Simulation summary

1. Ag3Co2CuSn2 (P-4m2, #115): vdW-DF-cx DOS within ~0.2 eV of EF 0.699 states/eV per atom, spin polarization near EF -32.15 %, largest atomic spin magnetic moment 0.962 μ_B
2. GeS2Se2Si (C2, #5), under uniaxial strain of +1% in the [001] direction: PW91 (remark: doubtful) hole eff. mass (directional harmonic avg.) 1.033 mₑ
3. Nb2S3Se (P-6m2, #187), P3m1 chemical order, 15% hetero-pairs: PBE+D3(BJ) E_form -1.08 eV per atom
4. C2GeSi (I-42d, #122): MS2 calculated minimum direct band gap 1.754 eV
5. CaPbTi2O6 (P4/mmm), at 4 GPa: DFT (PBEsol) volume 11.5 Å^3/atom
6. ZrO2 (P42/nmc), -2% biaxial strain in the (110) plane: rigid-ion Morse (force field) (remark: doubtful) volume 10.7 Å^3/atom [experiment: unstrained ZrO2 (P42/nmc): volume = 11.13 Å³/atom (diffraction)]
7. AlN2Sc (P3m1, #156): GW (G0W0@PBE) calculated minimum direct band gap 4.497 eV
8. Ba2FeO6V (Pmm2, #25), under uniaxial strain of -1.6% in the [100] direction: MACE-MPA-0 (machine-learned potential) (remark: doubtful: it relaxed to a cell whose proportions differ from the given one's by over 8%) volume 13.6 Å^3/atom